Computed values

We ran DFT (PBEsol) on rutile OsO2 and found that its c33 is 692.7 GPa, its c44 is 103.3 GPa and its polycrystalline Poisson's ratio ν (Hill average) is 0.363.

We ran DFT (PBEsol) on LiAsO3 (R-3c) and found that its c33 is 76.95 GPa, its c44 is 18.82 GPa, its polycrystalline Poisson's ratio ν (Hill average) is 0.268, its longitudinal wave speed c_L in a polycrystal is 4.490 km s⁻¹, its aggregate shear-wave velocity V_S is 2.528 km s⁻¹ and its Debye temperature from elastic constants is 376.4 K.

When TaWGe2Si2 (P4mm) is calculated with DFT (PBEsol), the c33 is 423.4 GPa, the c44 is 189.8 GPa, the Drude ħω_p (rms average over x, y and z) is 3.883 eV, the Drude ħω_p (ab-plane component) is 4.474 eV, the bulk resistivity × MFP, directional mean is 21.52 10⁻¹⁶ Ω m² and the (ρλ)_ab is 16.33 10⁻¹⁶ Ω m².

We ran DFT (PBEsol) on chalcopyrite AlCuS2 (I-42d) (lattice parameters set to CuGaS2 values) and found that its c33 is 118.1 GPa, its c44 is 49.80 GPa, its polycrystalline Poisson's ratio ν (Hill average) is 0.318, its longitudinal wave speed c_L in a polycrystal is 6.206 km s⁻¹, its aggregate shear-wave velocity V_S is 3.209 km s⁻¹ and its Debye temperature from elastic constants is 406.0 K.

When Ru2LuSi2 (I4/mmm) is calculated with DFT (PBEsol), the c33 is 258.8 GPa, the c44 is 69.05 GPa, the polycrystalline Poisson's ratio ν (Hill average) is 0.302, the longitudinal wave speed c_L in a polycrystal is 5.537 km s⁻¹, the aggregate shear-wave velocity V_S is 2.948 km s⁻¹ and the Debye temperature from elastic constants is 389.9 K.

We ran DFT (PBEsol) on ScInAl2N4 (P4mm) and found that its c33 is 347.2 GPa, its c44 is 162.0 GPa, its polycrystalline Poisson's ratio ν (Hill average) is 0.223, its longitudinal wave speed c_L in a polycrystal is 8.526 km s⁻¹, its aggregate shear-wave velocity V_S is 5.090 km s⁻¹ and its Debye temperature from elastic constants is 770.8 K.

In the lab, WCaO4 (I41/a) shows a C33 of 130.18 GPa (single crystal), a C44 of 33.5 GPa (tetragonal, single crystal, 298 K), a Poisson's ratio of 0.293 (tetragonal, 295 K, Hill average of single-crystal elastic constants), a longitudinal speed of sound of 4.553 km/s (tetragonal, 295 K, Hill average of single-crystal elastic constants), a transverse speed of sound of 2.472 km/s (tetragonal, 293 K, Hill average of single-crystal elastic constants) and a Debye temperature of 349.1 K (tetragonal, 293 K, from elastic constants, Hill average of single-crystal elastic constants). When scheelite WCaO4 is calculated with DFT (PBEsol), the c33 is 128.8 GPa, the c44 is 28.04 GPa, the polycrystalline Poisson's ratio ν (Hill average) is 0.343, the longitudinal wave speed c_L in a polycrystal is 4.389 km s⁻¹, the aggregate shear-wave velocity V_S is 2.144 km s⁻¹ and the Debye temperature from elastic constants is 306.2 K.

When W2RhAl5 (P4/mmm) is calculated with r2SCAN meta-GGA, the c33 is 287.9 GPa, the c44 is 103.4 GPa, the polycrystalline Poisson's ratio ν (Hill average) is 0.296, the longitudinal wave speed c_L in a polycrystal is 5.827 km s⁻¹, the aggregate shear-wave velocity V_S is 3.134 km s⁻¹ and the Debye temperature from elastic constants is 424.2 K.

As measured, unstrained GeO2 (P42/mnm) has a C44 of 161.5 GPa (single crystal, ultrasonics). As measured, unstrained GeO2 (rutile structure, P42/mnm) has a C33 of 599.4 GPa (298 K). As measured, unstrained GeO2 (rutile, P42/mnm) has a longitudinal speed of sound of 8.56 km/s (298 K). As measured, unstrained GeO2 (tetragonal, P42/mnm) has a Poisson's ratio of 0.26 (isotropic average). We ran DFT (PBEsol) on rutile GeO2 (P42/mnm) (+1.5% (001) biaxial strain) and found that its c33 is 541.0 GPa, its c44 is 132.3 GPa, its strain energy per atom is 4.220 meV per atom, its average in-plane stress (σ_xx + σ_yy)/2 (tensile > 0) is 4.899 GPa, its polycrystalline Poisson's ratio ν (Hill average) is 0.238 and its longitudinal wave speed c_L in a polycrystal is 7.804 km s⁻¹.

We ran DFT (PBEsol) on AlRu2Ta (P4/mmm) and found that its c33 is 446.6 GPa, its c44 is 136.6 GPa, its Drude ħω_p (rms average over x, y and z) is 2.786 eV, its Drude ħω_p (ab-plane component) is 2.217 eV, its c-axis unscreened plasma energy is 3.667 eV and its bulk resistivity × MFP, directional mean is 39.43 10⁻¹⁶ Ω m².

Measurements on BaFBr (P4/nmm) find a C33 of 55.4 GPa (sound velocities) and a C44 of 20.9 GPa (sound velocities). We ran DFT (PBEsol) on matlockite-type BaFBr and found that its c33 is 55.64 GPa, its c44 is 20.27 GPa, its polycrystalline Poisson's ratio ν (Hill average) is 0.307, its longitudinal wave speed c_L in a polycrystal is 3.590 km s⁻¹, its aggregate shear-wave velocity V_S is 1.896 km s⁻¹ and its Debye temperature from elastic constants is 217.5 K.

We ran DFT (PBEsol) on HfNbN (P4/nmm) and found that its c33 is 417.2 GPa, its c44 is 106.0 GPa, its Drude ħω_p (rms average over x, y and z) is 4.766 eV, its Drude ħω_p (ab-plane component) is 5.142 eV, its c-axis unscreened plasma energy is 3.905 eV and its bulk resistivity × MFP, directional mean is 12.31 10⁻¹⁶ Ω m².

We ran DFT (PBEsol) on InNaO2 (R-3m) (+1.2% (0001) biaxial strain) and found that its c33 is 136.4 GPa, its c44 is 43.27 GPa, its strain energy per atom is 2.708 meV per atom, its average in-plane stress (σ_xx + σ_yy)/2 (tensile > 0) is 3.131 GPa, its polycrystalline Poisson's ratio ν (Hill average) is 0.247 and its longitudinal wave speed c_L in a polycrystal is 5.471 km s⁻¹.

When Nb2HfCN2 (P-3m1) is calculated with r2SCAN meta-GGA, the c33 is 464.4 GPa, the c44 is 197.2 GPa, the Drude ħω_p (rms average over x, y and z) is 6.938 eV, the Drude ħω_p (ab-plane component) is 7.310 eV, the c-axis unscreened plasma energy is 6.129 eV and the bulk resistivity × MFP, directional mean is 8.180 10⁻¹⁶ Ω m².

We ran DFT (PBEsol) on Ga2NP (P3m1) and found that its c33 is 254.2 GPa, its c44 is 51.85 GPa, its polycrystalline Poisson's ratio ν (Hill average) is 0.283, its Vickers hardness (empirical model) is 8.521 GPa, its longitudinal wave speed c_L in a polycrystal is 6.150 km s⁻¹ and its aggregate shear-wave velocity V_S is 3.382 km s⁻¹.

As measured, unstrained SnS2 (2H (also labelled 1T), trigonal berndtite, P-3m1) has a C33 of 39 GPa (single crystal, 295 K, rho*v_L^2 from time-domain Brillouin scattering velocity). We ran PBE+D3(BJ) on 2H-SnS2 (P-3m1) (+1.6% (0001) biaxial strain) and found that its c33 is 27.82 GPa, its c44 is 12.36 GPa, its strain energy per atom is 4.762 meV per atom, its average in-plane stress (σ_xx + σ_yy)/2 (tensile > 0) is 2.225 GPa and its polycrystalline Poisson's ratio ν (Hill average) is 0.224.

When CdSe (P63mc) is measured, the C33 is 83.6 GPa (hexagonal), the C44 is 13.2 GPa, the Poisson's ratio is 0.37, the longitudinal speed of sound is 3.63 km/s, the transverse speed of sound is 1.54 km/s (300 K) and the Debye temperature is 181 K. When wurtzite CdSe is calculated with DFT (PBEsol), the c33 is 82.18 GPa, the c44 is 12.70 GPa, the polycrystalline Poisson's ratio ν (Hill average) is 0.370, the longitudinal wave speed c_L in a polycrystal is 3.574 km s⁻¹, the aggregate shear-wave velocity V_S is 1.623 km s⁻¹ and the Debye temperature from elastic constants is 178.8 K.

We ran DFT (PBEsol) on chalcopyrite AlAgSe2 and found that its c33 is 72.97 GPa, its c44 is 23.06 GPa, its polycrystalline Poisson's ratio ν (Hill average) is 0.366, its longitudinal wave speed c_L in a polycrystal is 4.138 km s⁻¹, its aggregate shear-wave velocity V_S is 1.903 km s⁻¹ and its Debye temperature from elastic constants is 221.1 K.

We ran DFT (PBEsol) on YKS2 (R-3m) (+0.75% (0001) biaxial strain) and found that its c33 is 74.14 GPa, its c44 is 28.39 GPa, its average in-plane stress (σ_xx + σ_yy)/2 (tensile > 0) is 0.776 GPa, its polycrystalline Poisson's ratio ν (Hill average) is 0.232, its longitudinal wave speed c_L in a polycrystal is 5.184 km s⁻¹ and its aggregate shear-wave velocity V_S is 3.065 km s⁻¹.

We ran DFT (PBEsol) on Al2Nb4CN (P-3m1) and found that its c33 is 301.5 GPa, its c44 is 144.3 GPa, its polycrystalline Poisson's ratio ν (Hill average) is 0.263, its longitudinal wave speed c_L in a polycrystal is 6.919 km s⁻¹, its aggregate shear-wave velocity V_S is 3.925 km s⁻¹ and its Debye temperature from elastic constants is 538.2 K.

As measured, VN (Fm-3m) has a Poisson's ratio of 0.256 (film, VRH average of measured elastic constants). As measured, unstrained VN (B1, Fm-3m) has a Debye temperature of 420 K (calorimetric, computed per mole of metal atoms, not per mole of all atoms, low-temperature specific heat). When VN (P-6m2) (on the lattice of TaN) is calculated with DFT (PBE), the c33 is 404.2 GPa, the c44 is 97.10 GPa, the polycrystalline Poisson's ratio ν (Hill average) is 0.052, the longitudinal wave speed c_L in a polycrystal is 7.092 km s⁻¹, the aggregate shear-wave velocity V_S is 4.877 km s⁻¹ and the Debye temperature from elastic constants is 712.0 K.

We ran DFT (PBEsol) on SnNaP (P63mc) and found that its c33 is 44.19 GPa, its c44 is 13.29 GPa, its polycrystalline Poisson's ratio ν (Hill average) is 0.247, its longitudinal wave speed c_L in a polycrystal is 3.991 km s⁻¹, its aggregate shear-wave velocity V_S is 2.315 km s⁻¹ and its Debye temperature from elastic constants is 261.1 K.

We ran DFT (PBEsol) on Cd2ZnSe3 (I-4m2) and found that its c33 is 72.82 GPa, its c44 is 25.57 GPa, its polycrystalline Poisson's ratio ν (Hill average) is 0.351, its longitudinal wave speed c_L in a polycrystal is 3.806 km s⁻¹, its aggregate shear-wave velocity V_S is 1.822 km s⁻¹ and its Debye temperature from elastic constants is 205.4 K.

We ran DFT (PBEsol) on CuAu-type In0.5Ga0.5P (+1.5% (001) biaxial strain) and found that its c33 is 102.5 GPa, its c44 is 52.26 GPa, its strain energy per atom is 2.989 meV per atom, its average in-plane stress (σ_xx + σ_yy)/2 (tensile > 0) is 1.493 GPa, its polycrystalline Poisson's ratio ν (Hill average) is 0.261 and its longitudinal wave speed c_L in a polycrystal is 5.252 km s⁻¹.